formula	symmetry	system	expt.	method	remark	volume per atom [Å3/atom]
TaVC2	P-6m2, #187	-	-	MS2	-	10.0
Bi3SbTe6	Pm, #6	+1.5% biaxial strain parallel to (001)	-	MACE-MPA-0+D3(BJ) (machine-learned potential)	-	33.7
Sc2GaInN4	P-42m, #111	-	-	WC	-	13.9
In2Al2PAs3	R3m	-	-	LDA	-	24.3
LiNO2	Imm2	-	-	r2SCAN	-	9.9
K2Br3	R-3c, #167	external pressure of 8 GPa	-	CHGNet 0.3.0 (machine-learned potential)	doubtful: it relaxed to a cell whose proportions differ from the given one's by over 8%	27.0
ordered Cd0.5Zn0.5Se	P3m1, #156	-	-	PET-OMat-S (machine-learned potential)	-	26.7
HfSiO4	I4_1md, #109	-	HfSiO4 (I41/amd): volume = 10.73 Å³/atom (diffraction)	MACE-MPA-0+D3(BJ) (machine-learned potential)	-	10.1
Cd3ZnTe2Se2	Pm	-	-	PET-OMat-S (machine-learned potential)	-	31.3
wurtzite GaAs	P63mc	-	GaAs (F-43m): volume = 22.59 Å³/atom (diffraction)	GFN1-xTB (tight binding)	-	24.1
Zn3HgS2Se2	P3m1, #156	-	-	LDA	-	21.7
Ga3Cr2LiO8	R3m, #160	-	-	PBE+U	-	10.7